formula, space group, case, functional, result, experimental value
tetragonal LaAgTiO₄, P4/nmm, under an applied pressure of 6 GPa, PET-OMAD-S (machine-learned potential), average volume per atom 13 Å³ per atom, LaAgTiO4 (P4/nmm) at ambient pressure: volume = 13.31 Å³/atom (diffraction)
NbMoCo6, P4/mmm, -, r2SCAN+rVV10, ΔH_f 0.1 eV per atom, -
MgLa4Ag2Zn, R-3m, -, r2SCAN+D3(BJ), electronic density of states near the Fermi level (within about 0.2 eV) 1.030 states/eV per atom, -
tetragonal BaLuTe₂H, P4/mmm, -, PET-MAD-S 1.6 (machine-learned potential), bulk modulus 41 GPa, -